Calculated properties

TiZrNTe2 (R3m) / DFT-LDA / average volume per atom: 19.4 Å³/atom
D03 Fe$_3$Ga (Fm-3m, #225) / MACE-MPA-0 (machine-learned potential) / average volume per atom: 12.3 Å³/atom; vs observed: Fe3Ga (Pm-3m): volume 12.45 Å³/atom (diffraction)
akimotoite (MgSiO3) (R-3) / r2SCAN meta-GGA / average volume per atom: 8.8 Å³/atom; vs observed: volume 8.75 Å³/atom (diffraction)
ordered Ga$_{0.2}$Al$_{0.8}$P (I-4, #82) / PET-OMat-S (machine-learned potential) / average volume per atom: 20.9 Å³/atom
ordered LiSe$_{0.75}$S$_{0.25}$ (P3m1, #156) / DFT (PBEsol) / average volume per atom: 18.0 Å³/atom
PtAs$_2$ (C2/m, #12) / DFT (PBEsol) / average volume per atom: 18.1 Å³/atom; vs observed: PtAs2 (Pa-3): volume 17.70 Å³/atom (diffraction)
ZrTi$_2$N$_3$ (C2/m, #12) / DFT (PBEsol) / average volume per atom: 10.2 Å³/atom
umangite (Cu$_3$Se$_2$) / PET-OMAD-S (machine-learned potential) / average volume per atom: 16.8 Å³/atom; vs observed: volume 17.54 Å³/atom (diffraction)